Calculated properties

According to LDA, tetragonal intermetallic SmPd2Ga2 in I4/mmm, no. 139 ((110) plane strained biaxially by +2%, remaining dimensions unchanged) has a magnetization M of 1.2 μB per atom. At the PW91 level, cubic manganese palladium germanide (MnPd2Ge) in Fm-3m, no. 225 (at the lattice parameters of MnCo2Ge) shows a magnetization M of 0.9 μB per atom. In the lab, unstrained MnPd2Ge (L2_1, Fm-3m) shows a saturation moment per atom of 0.8 μB (additional phase present). At the r²SCAN+rVV10 level, Co2NiAl4 in Cm shows a magnetization M of 0.2 μB per atom. At the PBEsol level, CoFe in Cm (+0.8% uniaxial strain along [100]) shows a magnetization M of 2.2 μB per atom. In experiments on unstrained CoFe (Pm-3m), the saturation moment per atom is 2.4 μB (nearly complete atomic order). At the LDA level, hexagonal terbium indium arsenide (TbInAs) in P-6m2, no. 187 shows a magnetization M of 2.2 μB per atom. At the r2SCAN level, orthorhombic chromium zirconium titanium nitride (Cr2ZrTiN4) in Pmm2, no. 25 (remark: doubtful) shows a magnetization M of 0.5 μB per atom. According to PBEsol, hexagonal intermetallic CuFe in P-6m2, no. 187 has a magnetization M of 1.2 μB per atom. Measurements on CuFe (alloy, Fm-3m) find a saturation moment per atom of 1.162 μB (0 K, saturation magnetization). According to r2SCAN, rutile NiF2 in P42/mnm (+0.8% biaxial strain in the (001) plane) has a magnetization M of 0.0 μB per atom. At the PBE level, rhombohedral intermetallic Ta3Co8Al in R3m, no. 160 shows a magnetization M of 0.3 μB per atom. At the PBE+D3(BJ) level, NbV2ReS8 in P3m1 (remark: doubtful) shows a magnetization M of 0.2 μB per atom. At the r2SCAN level, AlInMnNi in P4/mmm (+2% biaxial strain in the (001) plane) shows a magnetization M of 0.8 μB per atom. According to LDA+U, rhombohedral cadmium manganese titanium oxide (CdMnTi2O6) in R3, no. 146 (+3.6% shear, axes [11-20] and [0001]) has a magnetization M of 0.5 μB per atom. At the optB88-vdW level, hexagonal yttrium chromium germanide (YCrGe3) in P63/mmc, no. 194 (AFM, alternating (0001) planes) shows a magnetization M of 0.0 μB per atom. At the LDA level, C14 Laves phase TiFe2 (biaxial ε∥ = -0.8%, (0001) plane) (remark: doubtful) shows a magnetization M of 0.3 μB per atom. At the PBE level, monoclinic intermetallic FeNi7 in C2/m, no. 12 shows a magnetization M of 0.9 μB per atom. At the PBEsol level, orthorhombic hafnium vanadium selenide (HfVSe4) in Cmmm, no. 65 shows a magnetization M of 0.2 μB per atom. According to LAK, hexagonal niobium manganese silicide (NbMnSi) in P-62m, no. 189 has a magnetization M of 0.9 μB per atom. At the PBE level, orthorhombic iron boride (FeB) in Pnma, no. 62 shows a magnetization M of 0.6 μB per atom. Measurements on it find a saturation moment per atom of 0.549 μB (powder, magnetometry). At the r2SCAN level, orthorhombic Ge1 Mo1 O4 in Cmmm, no. 65 shows a magnetization M of 0.0 μB per atom. According to PBE+rVV10L+U, tetragonal thallium lead iron oxide (Tl2Pb2FeO6) in I4/mmm, no. 139 has a magnetization M of 0.3 μB per atom. At the LDA level, MnNiP in P-62m shows a magnetization M of 0.8 μB per atom. According to PBEsol, tetragonal copper nickel tin sulfide (Cu2NiSnS4) in I-4, no. 82 (biaxial ε∥ = -2.25%, (001) plane) has a magnetization M of 0.0 μB per atom. At the HSE06 level, trigonal Cd1 Mn1 S1 Se1 in P3m1, no. 156 (ferromagnetic) shows a magnetization M of 1.2 μB per atom. At the r2SCAN level, an isolated sheet of nickel chloride (NiCl2) (in-plane εxx = εyy = +2.4%) shows a magnetization M of 0.7 μB per atom.